{"compound": "TiWSi2", "space_group": "Imm2", "method": "HISS", "density of states within about 0.2 eV of the Fermi level [states/eV per atom]": 0.250, "mean Fermi velocity [10⁵ m/s]": 7.254}
{"compound": "AgNa2Br3", "space_group": "I4/mmm", "method": "HSE06 hybrid DFT", "theoretical band gap [eV]": 3.00}
{"compound": "WIn6O12", "space_group": "R-3", "system": "under biaxial strain of -1.5% in the (0001) plane", "method": "r2SCAN meta-GGA", "lattice constant a [Å]": 9.375, "lattice constant c [Å]": 9.073, "density [g/cm³]": 7.680, "mean distance to the nearest neighbour [Å]": 2.005, "shortest distance from W to its first shell of neighbours [Å]": 1.922, "longest distance from W to its first shell of neighbours [Å]": 1.922, "lab value": "unstrained WIn6O12 (R-3): a = 9.472, c = 8.939 Å (diffraction)"}
{"compound": "Zn4LaBa", "space_group": "P6/mmm", "method": "r2SCAN meta-GGA", "volume [Å³/atom]": 25.4}
{"compound": "NiCr", "space_group": "P4/mmm", "method": "DFT (PBEsol)", "lowest optical phonon at the zone centre (negative if imaginary) [cm⁻¹]": 206.2}
{"compound": "Cu4AgLi5", "space_group": "Cmmm", "method": "PET-OMat-S (machine-learned potential)", "formation energy [eV/atom]": -0.07}
{"compound": "Hg2CdS2Se", "space_group": "R3m", "method": "mBJ", "hole mass (harmonic mean over directions) [m_e]": 0.299}
{"compound": "Cu2As", "space_group": "P4/nmm", "method": "DFT-LDA", "formation energy [eV/atom]": 0.01}